[r2SCAN meta-GGA] Y2GaSi2 (C2/m): unit-cell edge length a = 7.130 Å, b-axis length = 8.618 Å, lattice parameter c = 4.041 Å, ρ = 4.929 g/cm^3, average nearest-neighbour interatomic distance = 2.688 Å, average distance from Ga to its 4 nearest neighbors = 2.668 Å
[DSH] strontium carbonate (Imm2, #44), on the lattice of BaCO3: calculated energy gap = 8.24 eV
[GGA-PBEsol] Fe2 In1 Mn1 (Fm-3m, #225): frequency of the lowest Γ-point optical mode (negative values denote imaginary frequencies) = 204.9 cm^-1
[GGA-PBEsol] Ni1 Pt1 Si4 (R-3m, #166): bulk modulus = 160 GPa
[HSE06 hybrid DFT] Ag1 In2 Na1 Se3 Te1 (P1, #1) (remark: doubtful: the cell and its end members may not have kept one structure): Ag2In2Se3Te–Na2In2Se3Te mixing energy (C2 endmembers as reference) = 7.782 meV per atom
[mTASK] ZrHf2S2Se4 (P3m1): CBM effective mass = 0.68 m_e
[DD-RSH-CAM] KHS (P21/m): calculated direct gap Eg,dir = 6.042 eV
[GGA-PBEsol] MgV2O6 (C2/m), -0.8% biaxial strain in the (001) plane (remark: doubtful: this method may have relaxed the cell to another structure than the given one): strain energy = 0.252 meV per atom, half-trace of the in-plane stress tensor (compression negative) = -0.379 GPa
[HSE06 hybrid DFT] CdZnSSe (R3m): calculated direct gap Eg,dir = 1.807 eV; vs measured: Cd0.5Zn0.5S0.5Se0.5 (wurtzite, P63mc): band gap 2.45 eV (film, 300 K, optical transmission)
[MACE-MPA-0 (machine-learned potential)] Ag1 S1 Se1 Y1 (Cmm2, #35): cell volume per atom = 23.4 Å^3/atom
[HSE06 hybrid DFT] Ca5Mg (P-6m2): density of states within about 0.2 eV of the Fermi energy = 0.985 states/eV per atom
[GGA-PBEsol] Au1 La1 Ni1 Zn1 (R3m, #160): frequency of the lowest Γ-point optical mode (negative values denote imaginary frequencies) = 91.88 cm^-1, phonon-limited in-plane resistivity ρab at room temperature = 15.78 μΩ cm, phonon-induced electrical resistivity in the c direction at room temperature = 34.30 μΩ cm, dimensionless electron–phonon coupling λel-ph = 0.341, electron mean free path at room temperature = 7.417 nm